First-principles data

When trigonal LaMgNSe in P3m1, no. 156 is calculated with r2SCAN (remark: without LO-TO splitting), the highest optical phonon frequency at Γ is 575 1/cm. When monoclinic LiDyO₂ in P2₁/c, no. 14 is calculated with r2SCAN (remark: without LO-TO splitting), the highest optical phonon frequency at Γ is 640 1/cm. When orthorhombic Ag₁₀Te₄Br₃ in Cmcm, no. 63 is calculated with r2SCAN (remark: without LO-TO splitting), the highest optical phonon frequency at Γ is 178 1/cm. We ran HSE06 on RbAuO2 in Cmcm (remark: without LO-TO splitting) and found that its highest optical phonon frequency at Γ is 631 1/cm. Experimentally, TlBr (Pm-3m) has a zone-centre TO phonon of 43 cm⁻¹ (infrared reflectivity oscillator fit). When CsCl-type TlBr is calculated with r2SCAN+rVV10 (remark: without LO-TO splitting), the highest optical phonon frequency at Γ is 45 1/cm. We ran r2SCAN on monoclinic K₃Sc₂V₃O₁₂ in C2/c, no. 15 (remark: without LO-TO splitting) and found that its highest optical phonon frequency at Γ is 993 1/cm. When AgInS2 in R-3m is calculated with r2SCAN (remark: without LO-TO splitting), the highest optical phonon frequency at Γ is 279 1/cm. We ran r2SCAN on cubic LiBiS₂ in Fd3̄m, no. 227 (remark: without LO-TO splitting) and found that its highest optical phonon frequency at Γ is 261 1/cm. We ran r2SCAN on trigonal BaZnO₂ in P3₁21, no. 152 (remark: without LO-TO splitting) and found that its highest optical phonon frequency at Γ is 628 1/cm. We ran r2SCAN on LuZrO3I in C2/m (remark: without LO-TO splitting) and found that its highest optical phonon frequency at Γ is 701 1/cm. In the lab, Pb2MgTeO6 (Fm-3m) shows a highest zone-centre phonon of 761 cm⁻¹ (powder, Raman). We ran r2SCAN on double perovskite Pb₂MgTeO₆ in R3̄, no. 148 (remark: without LO-TO splitting) and found that its highest optical phonon frequency at Γ is 746 1/cm. We ran r2SCAN+rVV10 on CsI2Br in Pnma (remark: without LO-TO splitting) and found that its highest optical phonon frequency at Γ is 166 1/cm. When rhombohedral CsClO₃ in R3m, no. 160 is calculated with r2SCAN (remark: without LO-TO splitting), the highest optical phonon frequency at Γ is 950 1/cm. When CaGa2Te4 in I422 is calculated with r2SCAN (remark: without LO-TO splitting), the highest optical phonon frequency at Γ is 236 1/cm. We ran r2SCAN+rVV10 on tetragonal LuAgTe₂ in P4̄2₁m, no. 113 (remark: without LO-TO splitting) and found that its highest optical phonon frequency at Γ is 153 1/cm. When hexagonal KPb₂SbTe₄ in P6₃/mmc, no. 194 is calculated with r2SCAN+rVV10 (remark: without LO-TO splitting), the highest optical phonon frequency at Γ is 157 1/cm. We ran r2SCAN+D4 on monoclinic Ti(SCN)₂Cl₂ in P2₁/c, no. 14 (remark: without LO-TO splitting) and found that its highest optical phonon frequency at Γ is 2164 1/cm. When BN (hexagonal, AA' stacking, P63/mmc) is measured, the highest zone-centre phonon is 1366 cm⁻¹ (Raman spectroscopy). When w-BN is calculated with r2SCAN+D4 (remark: without LO-TO splitting), the highest optical phonon frequency at Γ is 1150 1/cm. When cubic ordered Na₀.₇₅Li₂.₂₅As in Pm3̄m, no. 221 is calculated with r2SCAN (remark: without LO-TO splitting), the highest optical phonon frequency at Γ is 425 1/cm. We ran r2SCAN+rVV10 on Pb3(CN2)S2 in C2/m (remark: without LO-TO splitting) and found that its highest optical phonon frequency at Γ is 2061 1/cm. When monoclinic MgSbSe₂I in C2/m, no. 12 is calculated with r2SCAN+rVV10 (remark: without LO-TO splitting), the highest optical phonon frequency at Γ is 270 1/cm. In the lab, CaV2O6 (C2/m) shows a highest zone-centre phonon of 958 cm⁻¹ (powder, Raman spectroscopy). When CaV2O6 in I4/mmm is calculated with r2SCAN (remark: without LO-TO splitting), the highest optical phonon frequency at Γ is 1147 1/cm. Experimentally, ThTi2O6 (brannerite (monoclinic), C2/m) has a highest zone-centre phonon of 765 cm⁻¹ (ceramic, Raman spectroscopy). We ran r2SCAN on monoclinic ThTi₂O₆ in C2/c, no. 15 (remark: without LO-TO splitting) and found that its highest optical phonon frequency at Γ is 733 1/cm. We ran r2SCAN on monoclinic AlNbO₄ (remark: without LO-TO splitting) and found that its highest optical phonon frequency at Γ is 945 1/cm.